How well do first-principles methods describe alpha-TeO2 (P41212)?

### Transverse speed of sound
| source | value | notes |
|---|---|---|
| r2SCAN | 1.86 km/s | calculated |
| lab | 616 m/s, or 0.616 km/s | paratellurite, single crystal, slow shear mode, minimum over propagation directions |
| lab | 0.617 km/s | slow shear mode |

### Electronic dielectric constant
| source | value | notes |
|---|---|---|
| r²SCAN+D3(BJ)-ATM | 5.008 | calculated |
| HSE06, on the structure from r²SCAN | 4.72 | calculated |
| PBE | 5.51 | calculated |
| LDA | 5.475 | calculated |
| PBEsol | 6.026 | calculated |
| AM05 | 5.426 | calculated |
| HSE06 | 4.55 | calculated |
| PBE0 | 4.54 | calculated |
| revPBE | 5.02 | calculated |
| BLYP | 5.13 | calculated |
| r2SCAN | 5.01 | calculated |
| r²SCAN shifted to the HSE06 gap | 4.86 | calculated |
| r²SCAN+D3(BJ) | 5.122 | calculated |
| HSEsol | 4.82 | calculated |
| lab | 5.38 | alpha, tetragonal paratellurite, single crystal, along c, 300 K, FT-IR reflectance |

### Bulk modulus
| source | value | notes |
|---|---|---|
| MACE-MPA-0 (machine-learned potential) | 34.93 GPa | calculated |
| HSE06 | 31 GPa | calculated |
| r2SCAN | 40 GPa | calculated |
| PBEsol | 44.26 GPa | calculated |
| lab | 46 GPa | - |